Calculated properties

Task: estimate the rMS-RPBEl result for LiZrNO in P-6m2.
Answer: volume 12.4 A^3/atom

Q: What does DFT-LDA give for Ca3GeO in Imma?
A: The volume is 20.0 A^3/atom.
Measurements on Ca3GeO (Pm-3m) find a volume of 21.14 Å³/atom (diffraction).

Q: What does SevenNet-l3i5 (machine-learned potential) give for CaPd₃B in P4mm?
A: The volume is 15.9 A^3/atom.

Q: What does r2SCAN meta-GGA give for BeCu₂GeSeS₃ in Cm?
A: The volume is 17.9 A^3/atom.

Task: estimate the PET-OMat-S (machine-learned potential) result for Hg₇S₄Se₃ in R3m.
Answer: volume 28.6 A^3/atom

Task: estimate the BEEF-vdW result for Sc₂ZrGaC in P4/mmm.
Answer: volume 18.0 A^3/atom

Q: What does HSE06 hybrid DFT give for Ti4IrAg in P4/mmm?
A: The volume is 16.3 A^3/atom.

Q: What does r²SCAN+D3(BJ) give for Ba₄Hf₃O₁₀ in I4/mmm (8 GPa)?
A: The volume is 14.6 A^3/atom.

Task: estimate the r²SCAN+rVV10 result for LuInSe₂ in R3m.
Answer: volume 27.0 A^3/atom

Task: estimate the PET-MAD-S 1.6 (machine-learned potential) result for ordered MgSe₀.₂₅Te₀.₇₅ in P-4m2.
Answer: volume 31.7 A^3/atom

Task: estimate the r2SCAN meta-GGA result for Hg₃STeSe in P2₁.
Answer: volume 30.2 A^3/atom

Q: What does HSEsol give for Nb₂FeMn in Fm-3m (remark: doubtful)?
A: The volume is 15.7 A^3/atom.